Simulation summary

AgTeBr (space group P21/m)
functional: r²SCAN
band gap E$_g$ neglecting spin-orbit coupling (r2SCAN): 0.21 eV

hexagonal cobalt aluminum silicide Co$_3$Al$_9$Si (space group P6$_3$/mmc, no. 194)
functional: r²SCAN
Co–Al nearest-neighbor distance: 2.37 Å
Co–Si nearest-neighbor distance: 2.41 Å

hexagonal scandium gold germanide ScAuGe (space group P6$_3$mc, no. 186)
functional: r²SCAN
Sc 3d orbital occupancy per atom: 1.9
centroid of the occupied Sc 3d PDOS (E$_F$ = 0): -3.10 eV
Au 5d orbital occupancy per atom: 9.5
centroid of the occupied Au 5d PDOS (E$_F$ = 0): -6.21 eV
Ge 4s orbital occupancy per atom: 1.5
centroid of the occupied Ge 4s PDOS (E$_F$ = 0): -9.83 eV

orthorhombic CsNH$_2$SO$_3$ (caesium sulfamate) (space group Pnma, no. 62)
functional: r2SCAN + SOC
spin-splitting energy ΔE (VB): 0.00 meV
valence-band spin-splitting strength α$_v$: 0.00 eV Å
conduction-band spin splitting Δ$_c$: 0.00 meV
coefficient α of the linear-in-k spin splitting in the conduction band: 0.00 eV Å

RbKS (space group Pnma)
functional: r2SCAN+rVV10
single-crystal elastic constant C11: 27.9 GPa
single-crystal elastic constant C12: 14.9 GPa
single-crystal elastic constant C13: 13.6 GPa
single-crystal elastic constant C22: 36.6 GPa
single-crystal elastic constant C23: 20.1 GPa
single-crystal elastic constant C33: 36.1 GPa

BaCrF5 (space group C2/c)
functional: r2SCAN+U
CBM effective mass: 2.10 m0

triclinic PtC$_{10}$N$_2$H$_8$Cl$_4$ (tetrachloro(2,2'-bipyridine)platinum(IV)) (space group P$\bar{1}$, no. 2)
functional: r2SCAN+rVV10
average volume per atom: 13.1 Å^3/atom
experimental value: volume 12.78 Å³/atom (150 K, diffraction)

tetragonal lanthanum titanium nitride LaTiN$_2$ (space group P4/nmm, no. 129)
functional: HSE06
calculated energy band gap: 0.00 eV

rhombohedral lithium manganese americium nitride Li$_3$MnAmN$_3$ (space group R$\bar{3}$, no. 148)
functional: r²SCAN
hole effective mass in the ab plane: 2.4 m0

cubic Hf$_3$Ag intermetallic (space group Pm$\bar{3}$n, no. 223)
functional: r²SCAN
Hf 5d projected DOS at the Fermi level (states/eV per Hf atom): 1.10
Ag 4d projected DOS at the Fermi level (states/eV per Ag atom): 0.085

monoclinic strontium chromium nitride SrCrN$_2$ (space group P2$_1$/c, no. 14)
functional: r²SCAN
electron mass parallel to the c-axis: 0.61 m0
effective mass of electrons normal to the (100) plane: 5.7 m0
electron effective mass along the b axis: 7.0 m0

triclinic Ca$_{13}$Mg$_2$ intermetallic (space group P$\bar{1}$, no. 2)
functional: r²SCAN
average volume per atom: 40.1 Å^3/atom